compound  space group  system  experiment  theory  remark  result
Al (aluminium)  -  -  bulk modulus = 77 GPa (polycrystal, rolled)  revPBE  -  compression modulus 77 GPa
tetragonal barium metatitanate  P4mm  (100) biaxial strain, ε = +0.75%  -  rigid-ion Morse (force field)  doubtful  strain energy Es 0.914 meV per atom; mean in-plane normal stress in the tension-positive convention 1.509 GPa
monoclinic In1 N6 Sc5  P2/m  -  -  PBE  -  electron effective mass m* 0.27 m_0
hexagonal diamond elemental silicon  P63/mmc  +1.6% [0001] uniaxial strain  unstrained Si (Fd-3m): volume = 20.02 Å³/atom (diffraction)  PBEsol  -  mean atomic volume 20.2 Å³/atom
Sr2SO5  C2/m  -  -  r²SCAN  -  electron effective mass m* 0.53 m_0
cubic perovskite yttrium monoaluminate  -  -  -  optB86b-vdW  -  harmonic average of the effective mass of holes over crystal directions 0.750 m_0
B2 CoGa  Pm-3m  -3.6% [110] uniaxial strain  -  RPBE  without LO-TO splitting  highest phonon wavenumber at q = 0 (without LO–TO splitting) 234 cm⁻¹
tetragonal O9 Re2 W1  P4/mmm  -  -  WC  -  density of states within about 0.4 eV of the Fermi energy 0.158 states/eV per atom
trigonal Mo2 Nb2 Se7 Te1  P3m1  -  -  PBE+D3(BJ)  without LO-TO splitting  highest phonon wavenumber at q = 0 (without LO–TO splitting) 336 cm⁻¹
orthorhombic Ir1 Mo1 O5  Amm2  (001) biaxial strain, ε = +4.5%  -  PBE  -  largest O–ligand distance in the first coordination shell 2.092 Å; ε⊥ (normal to the (001) plane) -1.593 %
Sr2LaRuO6  R-3  -  -  LDA  -  total magnetic moment per atom 0.30 Bohr magnetons per atom
NiAs-type SnCu  -  -4.5% [0001] uniaxial strain  unstrained SnCu (NiAs type, P63/mmc): a = 4.198, c = 5.096 Å (298 K)  PBEsol  -  lattice parameter a 4.170 Å; unit-cell parameter c 4.748 Å; mass per unit volume 8.467 g/cm^3; mean NN distance 2.529 Å; shortest Sn nearest-neighbour distance 2.684 Å; largest Sn–ligand distance in the first coordination shell 2.684 Å